We ran r2SCAN on hexagonal Cs2ZrF6 (cesium hexafluorozirconate) (P63mc, No. 186) and found that its net spin moment is 0.00 μ_B/atom. We ran r2SCAN on tetragonal Eu2InC (P4/mmm, No. 123) and found that its net spin moment is 1.82 μ_B/atom. We ran r2SCAN on beryl (Be3Al2Si6O18) and found that its net spin moment is 0.00 μ_B/atom. We ran r2SCAN on Ba2H4P2O6(HPO4) (P1) and found that its net spin moment is 0.00 μ_B/atom. We ran r2SCAN+U on orthorhombic VF2 (vanadium(II) fluoride) (P21212, No. 18) (remark: the magnetic order is undecided) and found that its net spin moment is 0.00 μ_B/atom. We ran r2SCAN on trigonal Cs2RbAg3 (P-3m1, No. 164) and found that its net spin moment is 0.00 μ_B/atom. When B1 silver(I) bromide is calculated with rev-vdW-DF2, the net spin moment is 0.00 μ_B/atom. We ran r2SCAN on tetragonal KPt2Ge2 (I4/mmm, No. 139) and found that its net spin moment is 0.00 μ_B/atom. We ran PBE on orthorhombic Te (tellurium) (F222, No. 22) and found that its net spin moment is 0.00 μ_B/atom. We ran r2SCAN+rVV10 on Heusler Rh2MnPb and found that its net spin moment is 1.26 μ_B/atom. As measured, it has a saturation moment per atom of 1.03 μB (saturation magnetisation). When tetragonal Li2SrGeS4 (I-42m, No. 121) is calculated with r2SCAN, the net spin moment is 0.00 μ_B/atom. When tetragonal ZnFeCrO4 (P-4m2, No. 115) is calculated with r2SCAN, the net spin moment is 0.00 μ_B/atom.